First-principles data

PBEsol run on ordered Ga0.8Al0.2P0.4As0.6 (Imm2) finished: onset of strong absorption (10 per μm) = 2.131 eV, reflectance at 589 nm = 38.18 %, refractive index at 589 nm = 4.185, refractive index at 193 nm = 1.117, extinction coefficient at 193 nm = 2.641
PBEsol run on PbRhO3 (P63/mmc), on the lattice of BaRhO3 finished: density of states within about 0.2 eV of the Fermi level = 0.545 states/eV per atom
PET-MAD-S 1.6 (machine-learned potential) run on BiIn2S4 (Imma) (remark: doubtful: it relaxed to a cell whose proportions differ from the given one's by over 8%) finished: bulk modulus = 45 GPa
PBEsol run on Mg2Hf2Pt4SbAs3 (C2), -2.4% biaxial strain in the (001) plane finished: energy relative to the unstrained cell = 14.51 meV/atom, mean in-plane stress, positive in tension = -5.191 GPa
HSE06 run on HgCd2S2Te (Cm) finished: calculated band gap = 0.98 eV
PBEsol run on Rb3K2LiP2 (R-3m) finished: hole mass (harmonic mean over directions) = 1.575 m_e, shear modulus (Hill average) = 7.98 GPa, Young's modulus (Hill average) = 20.56 GPa, elastic constant C11 = 33.04 GPa, elastic constant C12 = 12.95 GPa
LDA run on Ni3Ga (I4/mmm) finished: calculated band gap = 0.00 eV [measured: Ni3Ga (Cu3Au type, Pm-3m): band gap = 0 eV (a metal, no gap)]
PET-OMAD-S (machine-learned potential) run on Mg2Sc2Pd3Pt9 (Cm), Cm order with 42% unlike pairs finished: lowest optical phonon at the zone centre (negative if imaginary) = 85.04 cm⁻¹
PBEsol+DMFT run on PdErAs2 (P4/nmm) (remark: not the ground state; 4f levels left out) finished: calculated band gap = 0.00 eV
r²SCAN run on Pb4MgS3Se2 (I4mm), +3% shear strain between [100] and [001] (remark: doubtful: the cells may differ in a second way, such as a distortion that only some of them made, so their differences needn't come from the stated change) finished: mean electron effective mass = 0.33 electron masses
SG4 run on Al5Ni2Zr (I4/mmm) finished: calculated band gap = 0.00 eV
r²SCAN run on Si3Bi4 (P-43m) finished: calculated band gap = 0.27 eV
SevenNet-0+D3(BJ) (machine-learned potential) run on C3H3IO2 (Cmce), at 2 GPa finished: volume = 11.6 Å³ per atom [measured: C3H3IO2 (Cmce) at ambient pressure: volume = 13.97 Å³/atom (213 K, diffraction)]
HSE06 run on Ni2Se (Cmcm), -2% uniaxial strain along [001] finished: density of states within about 0.2 eV of the Fermi level = 0.535 states/eV per atom
PBEsol+DMFT run on Ga5Co2Ru3 (R-3m), on the lattice of Ru3Co2Al5 finished: largest lasting moment of a d shell in the paramagnet = 0.162 μB, largest instantaneous moment of a d shell = 1.416 μB, mass enhancement of the quasiparticles = 1.298
r²SCAN run on Nb3B2 (P4/mbm), +3% uniaxial strain along [110], other dimensions held finished: mean distance to the nearest neighbour = 2.249 Å, shortest distance from Nb to its first shell of neighbours = 2.460 Å, longest distance from Nb to its first shell of neighbours = 2.866 Å
HSE06 run on NiCoTi2Ge2 (Pmc21), on the lattice of Ti2CoIrGe2 finished: density of states within about 0.4 eV of the Fermi level = 0.467 states/eV per atom
HSEsol run on Cd3Hg2ZnSe6 (P3m1), on the lattice of Cd3Hg2ZnS6 finished: calculated smallest direct gap = 0.882 eV
r2SCAN+D3(BJ)+SOC run on Sn4AgPt3Ba2 (P-4m2) finished: density of states within about 0.2 eV of the Fermi level = 0.457 states/eV per atom
GFN1-xTB (tight binding) run on 4H-germanium, +3% uniaxial strain along [0001] finished: energy relative to the unstrained cell = 6.943 meV/atom, uniaxial stress, positive in tension = 2.970 GPa
LDA run on RbInAsH (P63mc) finished: hole mass (harmonic mean over directions) = 0.212 m_e, shear modulus (Hill average) = 21.13 GPa, Young's modulus (Hill average) = 52.62 GPa, elastic constant C11 = 73.98 GPa, elastic constant C12 = 30.85 GPa
PET-OMat-S+D3(BJ) (machine-learned potential) run on alpha-TeVO4, +1% biaxial strain in the (100) plane finished: volume = 12.9 Å³ per atom [measured: unstrained TeVO4 (P21/c): volume = 13.41 Å³/atom (diffraction)]
HISS run on ordered In0.8Ga0.2Sb (I-4) finished: mean electron effective mass = 0.04 electron masses
optB88-vdW run on cubic KTO, started as P4mm finished: energy relative to the Pm-3m structure = -0.08 meV/atom, Poisson's ratio (Hill average) = 0.230, longitudinal speed of sound in a polycrystal = 7.304 km/s, transverse speed of sound in a polycrystal = 4.327 km/s, elastic Debye temperature = 607.7 K [measured: Poisson's ratio = 0.27, Debye temperature = 594 K (cubic perovskite, from elastic constants)]
r²SCAN run on ordered NiSi0.25Ge0.75 (Pm), +3% biaxial strain in the (010) plane finished: longest distance from Si to its first shell of neighbours = 2.451 Å, strain normal to the (010) plane = -4.296 %
LDA run on cesium cyanide (CsCN) (Pmmn) finished: mean electron effective mass = 0.69 electron masses
LDA run on PtGe3Ni2Si3 (Amm2), at 16 GPa (remark: doubtful) finished: density of states within about 0.2 eV of the Fermi level = 0.366 states/eV per atom
HSE06 run on GaCdCsP2 (C2/m) finished: calculated band gap = 1.12 eV
optB88-vdW run on MgAg2I4 (Cmmm) (remark: doubtful) finished: hole mass (harmonic mean over directions) = 0.393 m_e
TM run on chromium gallium carbide MAX phase, +1% uniaxial strain along [0001] finished: density of states within about 0.2 eV of the Fermi level = 0.765 states/eV per atom, energy relative to the unstrained cell = 0.798 meV/atom, uniaxial stress, positive in tension = 2.434 GPa
r2SCAN+SOC run on Y4SiPTeSe (Imma), C2/m order with 100% unlike pairs finished: density of states within about 0.4 eV of the Fermi level = 0.242 states/eV per atom
r²SCAN run on SnIn2Cu4 (R-3m) (remark: doubtful: it includes the strain energy of another functional's geometry) finished: formation energy = 0.22 eV per atom